Computed values

Formula & Space group & Case & Theory & Remark & Result & observed \\
\hline
Ni3Ti-type TiPd$_3$ & - & - & r2SCAN & - & lattice constant a 5.506 Å; lattice constant c 8.993 Å & a = 5.48, c = 8.96 Å (D0_24) \\
PtSe$_2$ & P$\bar{3}$m1, #164 & - & r2SCAN & - & cohesive energy 4.03 eV per atom & - \\
CuSiO$_3$·H$_2$O & R$\bar{3}$, #148 & - & r2SCAN+U & - & volume 9.9 Å³ per atom & volume = 9.92 Å³/atom (diffraction) \\
IrSe$_2$ & Pnma, #62 & - & LDA & - & lattice constant a 20.768 Å; lattice constant b 3.737 Å; lattice constant c 5.887 Å & a = 20.94, b = 3.74, c = 5.93 Å (diffraction, on the paper's own axes) \\
CuH & P63mc & - & r2SCAN+D4 & - & isotropic shear modulus 36.8 GPa; isotropic Young's modulus 100 GPa; isotropic Poisson's ratio 0.361; elastic constant C11 168 GPa; elastic constant C12 96.0 GPa; elastic constant C13 95.3 GPa & - \\
CaFe4Sb12 & Im-3 & - & HSE06 & - & volume 23.4 Å³ per atom & - \\
SrBi$_2$Nb$_2$O$_9$ & Cmc2$_1$, #36 & - & BLYP & - & lattice constant a 25.784 Å; lattice constant b 5.703 Å; lattice constant c 5.783 Å & a = 25, b = 5.506, c = 5.506 Å (diffraction, on the paper's own axes) \\
c-Zr3N4 & I-43d & on the r2SCAN structure & G₀W₀@PBE & - & theoretical band gap 1.46 eV & band gap = 1.6 eV (cubic Th3P4 type, direct; spectroscopy combined with theory, soft X-ray spectroscopy) \\
fcc Ca & Fm-3m & - & r2SCAN & - & bulk modulus 18 GPa & bulk modulus = 17 GPa (fcc) \\
tarapacaite (K$_2$CrO$_4$) & - & - & HSEsol & of the electrons alone, at long wavelengths & refractive index 1.63; birefringence 0.0190 & refractive index = 1.722 (tarapacaite, α, orthorhombic, single crystal, at 589 nm) \\
Li$_3$BO$_3$ & P2$_1$/c, #14 & - & r2SCAN & - & volume 8.6 Å³ per atom & volume = 8.74 Å³/atom (diffraction) \\
SbTeI & C2/m, #12 & at the r2SCAN+rVV10 geometry & LC-ωPBE & - & theoretical band gap 5.07 eV & SbTeI (phase not stated): optical gap = 1.25 eV (along c, E parallel to c) \\
body-centered cubic Mo & - & - & LAK & - & volume 16.3 Å³ per atom & volume = 15.58 Å³/atom (diffraction) \\
filled skutterudite PrRu₄P₁₂ & - & - & rVV10 & - & lattice constant a 8.189 Å & a = 8.042 Å (filled skutterudite) \\
Cs2CO3 & P21/c & - & HSE06 & - & formation energy -1.78 eV per atom & formation enthalpy = -1139.7 kJ/mol (298 K) \\
MnGeAs$_2$ & I$\bar{4}$2d, #122 & - & rev-vdW-DF2 & - & theoretical band gap 0.48 eV & - \\